Computed values

DFT (r2SCAN) gives Ac$_2$Cu$_3$ [Cmcm] a mean atomic volume of 25 Å3/atom.

DFT (r2SCAN) gives Cu7Be [P4/mmm] a mean atomic volume of 11 Å3/atom.

DFT (r2SCAN) predicts that wadeite-type Rb$_2$TiSi$_3$O$_9$ has a mean atomic volume of 14 Å3/atom. Experiment gives it a volume of 13.65 Å³/atom (diffraction).

DFT (r2SCAN) predicts that Sc$_3$InS$_6$ [C2/c] has a mean atomic volume of 22 Å3/atom.

r2SCAN+rVV10 gives Pd$_2$Se$_3$ [Pmmn] a mean atomic volume of 24 Å3/atom.

r2SCAN+U predicts that GdWO$_4$Cl [C2/m] has a mean atomic volume of 18 Å3/atom.

r2SCAN+rVV10 predicts that calcite LuBO3 [R-3c] has a mean atomic volume of 11 Å3/atom. Measurements on it find a volume of 11.31 Å³/atom (diffraction).

DFT (r2SCAN) predicts that Zr$_5$Fe$_4$As$_4$ [R3m] has a mean atomic volume of 17 Å3/atom.

DFT (r2SCAN) gives pyrochlore Eu$_2$Ti$_2$O$_7$ a mean atomic volume of 12 Å3/atom. In experiments on Eu2Ti2O7 (Fd-3m), the volume is 12.08 Å³/atom (293 K, diffraction).

r2SCAN+rVV10 gives CaCu$_4$Al$_8$ [I4/mmm] a mean atomic volume of 15 Å3/atom.

DFT (r2SCAN) gives Tl$_4$Nb$_4$O$_{13}$ [R3m] a mean atomic volume of 14 Å3/atom.

r2SCAN+rVV10 gives lithium metathioborate (LiBS$_2$) [I$\bar{4}$2d] a mean atomic volume of 15 Å3/atom.

HSEsol gives Pb$_3$TiO$_5$ [P2$_1$] a mean atomic volume of 18 Å3/atom.

HSE06+D3 gives AgZn$_2$GaSe$_4$ [I$\bar{4}$2m] a mean atomic volume of 23 Å3/atom.

r2SCAN+U gives Ca3LaCr2Ti2O12 [P1] a mean atomic volume of 11 Å3/atom.

DFT (r2SCAN) predicts that C14 TiFe$_2$ has a mean atomic volume of 13 Å3/atom. In experiments on it, the volume is 12.89 Å³/atom (diffraction).

hybrid DFT (HSE06) gives Mg$_4$VO$_5$ [C2/m] a mean atomic volume of 9 Å3/atom.

DFT (LDA) gives ZrNb$_3$C [Pnma] a mean atomic volume of 15 Å3/atom.

DFT (r2SCAN) gives CsPd$_2$Sn [Pmmn] a mean atomic volume of 30 Å3/atom.

DFT (r2SCAN) predicts that Fe$_5$Sn$_7$ [I4mm] has a mean atomic volume of 20 Å3/atom.

r2SCANh gives LaLu15O16Se8 [Cm] a mean atomic volume of 16 Å3/atom.

DFT (r2SCAN) gives MgHf$_2$O$_5$ [Cmcm] a mean atomic volume of 13 Å3/atom.

DFT (r2SCAN) gives Al$_{16}$Ge$_6$O$_{32}$(BO$_4$)(AsO$_4$) [Pm] (spin polarisation off) a mean atomic volume of 11 Å3/atom.

DFT (r2SCAN) predicts that uranium rhodium germanium (URhGe) [Pnma] has a mean atomic volume of 19 Å3/atom.

HSE06+D3 predicts that HfBr$_2$F$_2$ [P4/mmm] has a mean atomic volume of 30 Å3/atom.

hybrid DFT (HSE06) gives SrCa7Ti8O24 [I-4m2] a mean atomic volume of 11 Å3/atom.

DFT (r2SCAN) predicts that alpha-quartz GeO2 [P3221] has a mean atomic volume of 14 Å3/atom. Experiment gives it a volume of 13.54 Å³/atom (298 K, diffraction).

DFT (r2SCAN) gives MgCu$_3$Au$_4$ [I4/mmm] a mean atomic volume of 15 Å3/atom.

DFT (r2SCAN) predicts that TiVAl$_2$ [P4/mmm] has a mean atomic volume of 15 Å3/atom.

r2SCAN+rVV10 predicts that CaLaMgTaO$_6$ [P2$_1$] (spin polarisation off) has a mean atomic volume of 12 Å3/atom.

r2SCAN+rVV10 gives KBS2 [R-3c] a mean atomic volume of 24 Å3/atom. Measurements on it find a volume of 24.41 Å³/atom (diffraction).

r2SCAN+rVV10 gives PaAu$_2$ [P6/mmm] (spin polarisation off) a mean atomic volume of 20 Å3/atom.